{"compound": "thallium lead bismuth telluride Tl2Pb5Bi2Te10", "space_group": "No. 166", "method": "r²SCAN", "formation energy [eV/atom]": -0.37}
{"compound": "barium tin iodide BaSnI4", "space_group": "No. 12", "method": "HSE", "computed band gap [eV]": 2.85}
{"compound": "zinc-blende HgSe", "space_group": "F-43m", "method": "r²SCAN", "formation energy [eV/atom]": -0.26, "expt.": "formation enthalpy -58 kJ/mol (α, 298 K, average of high-temperature measurements, third law vapour pressure)"}
{"compound": "GaSb doped to 10^19.5 cm⁻³ with zinc, grown at 700 °C in 10^−1 bar of hydrogen with the anion chemical potential a fraction 0.6 of the way from the anion-poor to the anion-rich limit, and subsequently annealed at 400 °C", "method": "VASP (PBEsol)", "log10 of the holes per cm³": 19.64, "log10 of the compensating charge per cm³": 14.96, "log10 of the solubility per cm³": 20.72, "supersaturation [eV]": -0.673}
{"compound": "BN", "space_group": "P-6m2", "system": "(0001) surface", "method": "HSE06, with the vacuum from r²SCAN+rVV10", "ionisation energy by HSE06 [eV]": 6.59, "electron affinity by HSE06 at the most stable face [eV]": 0.89, "expt.": "BN (cubic, F-43m): electron affinity -0.3 eV"}
{"compound": "Hf on nitride planes Al·Al·Al·Al·Al·Al·Al·Ga·Ga on GaN at −1% strain, In in channel plane 3", "method": "Our DFT code (PBE)", "remark": "planes in order from the GaN", "sheet density [10¹²/cm²]": 14.8, "mean barrier height [eV]": 1.80, "least buckling of a nitride plane [Å]": 0.59, "depth of the electron gas [Å]": 5.95, "subband splitting [eV]": 1.02}
{"compound": "ordered Sn0.5Ge0.5O", "space_group": "No. 5", "method": "vdW-DF3-opt2", "volume [Å³/atom]": 18.2}
{"compound": "potassium vanadium oxide KVO3", "space_group": "No. 57", "method": "HSE", "computed least direct gap [eV]": 4.66, "expt.": "band gap 3.1 eV (powder, 295 K, diffuse reflectance)"}
{"compound": "Ba3Sc4O9", "space_group": "R-3", "method": "r²SCAN", "density [g/cm³]": 5.30, "energy above competing phases [meV/atom]": -15, "cohesive energy [eV/atom]": 6.51}
{"compound": "aluminum tungsten oxide AlWO4", "space_group": "No. 12", "system": "(11-1) face", "method": "r²SCAN", "surface energy [J/m2]": 1.65}
{"compound": "HfRe intermetallic", "space_group": "No. 221", "method": "GGA-PBE", "volume [Å³/atom]": 17.6}
{"compound": "molybdenum nitride Mo2N3", "space_group": "No. 187", "system": "(0001) face", "method": "r²SCAN+rVV10", "surface energy [J/m2]": 1.38}
{"compound": "silicon containing 10^19.45 boron atoms per cm³ and grown at 1200 °C", "method": "HSE (25% exact exchange in Si, 33% in Ge)", "acceptor level [eV]": 0.0283}
{"compound": "Br2NaOTl3", "space_group": "No. 44", "method": "rev-vdW-DF2", "formation energy [eV/atom]": -0.87}
{"compound": "BP:Be ([Be] = 10^19.3 cm⁻³, growth temperature 1100 °C, anion share 1)", "method": "VASP (PBEsol with hybrid band edges)", "log10 of the holes per cm³": 19.29, "acceptor level [eV]": 0.0792, "supersaturation [eV]": 0.552}
{"compound": "BiF12O4Sb3", "space_group": "No. 1", "system": "(010) face", "method": "r²SCAN+rVV10", "semilocal ionisation energy [eV]": 10.05, "semilocal electron affinity [eV]": 7.70}
{"compound": "MoSi2-type FeAl2", "space_group": "I4/mmm", "method": "r²SCAN", "formation energy [eV/atom]": -0.26, "expt.": "FeAl2 (P-1): formation enthalpy -18.9 kcal/mol (298 K)"}
{"compound": "La2MgSn2 intermetallic", "space_group": "No. 127", "method": "r²SCAN", "density [g/cm³]": 5.90, "energy above competing phases [meV/atom]": -3, "cohesive energy [eV/atom]": 4.02, "states at Fermi level [per eV per atom]": 0.43}
{"compound": "LaRhGe", "space_group": "Pmmn", "method": "r²SCAN+rVV10", "magnetic moment [μB/atom]": 0.00}
{"compound": "IO6RbSb4", "space_group": "No. 191", "method": "r²SCAN+rVV10", "computed band gap [eV]": 2.74}
{"compound": "CeRu3C", "space_group": "Pm-3m", "method": "r²SCAN", "magnetic moment [μB/atom]": 0.00}
{"compound": "Lu3Zr4Pd8 intermetallic", "space_group": "No. 139", "method": "r²SCAN", "density [g/cm³]": 10.14, "energy above competing phases [meV/atom]": 46, "cohesive energy [eV/atom]": 5.34, "states at Fermi level [per eV per atom]": 0.69}
{"compound": "Cu–0.225% Ti with a grain size of 30 nm and Σ5(310) grain boundaries", "method": "GGA-PBE", "activation energy of the metal in the covered boundary [eV]": 1.37, "segregation energy [eV]": -1.00}
{"compound": "Hf2MnInPb2 intermetallic", "space_group": "No. 123", "method": "r²SCAN", "computed band gap [eV]": 0.00}
{"compound": "cesium tin bromide Cs3Sn2Br9", "space_group": "No. 156", "method": "r²SCAN+rVV10", "magnetic moment [μB/atom]": 0.00}
{"compound": "D022 MoNi3", "system": "(112) face", "method": "PET-MAD", "adsorption energy of whole N2 by a learned potential, which relaxed the structures [eV]": -0.57}
{"compound": "threefold vacancy beside Sn and Sc in HfO2 at Δμ(O) = −3 eV", "method": "HSE", "optical depth of the first electron [eV]": 3.75, "binding energy [eV]": 1.35}
{"compound": "diamond (C) containing 10^19.4 B atoms/cm³, synthesized in 10^−1 bar of hydrogen at 1700 °C and subsequently heat-treated at 600 °C", "method": "HSE (25% exact exchange, 33% in cubic BN) defect energies in mass action", "remark": "hydrogen from H2 or its compound with the anion, whichever gives it the lower chemical potential", "log10 of the holes per cm³": 17.72, "log10 of the solubility per cm³": 19.82, "supersaturation [eV]": -0.301}
{"compound": "CaIr3B2", "space_group": "P6/mmm", "system": "(10-11) surface", "method": "r²SCAN", "surface energy [J/m2]": 2.11}
{"compound": "Cs2S3", "space_group": "Cmc21", "method": "r²SCAN+rVV10", "computed band gap [eV]": 1.62}
{"compound": "LaYCu4 intermetallic", "space_group": "No. 71", "method": "r²SCAN", "magnetic moment [μB/atom]": 0.00}
{"compound": "double perovskite Nd2O6TiZn", "method": "HSE", "remark": "4f levels left out", "computed band gap [eV]": 4.71}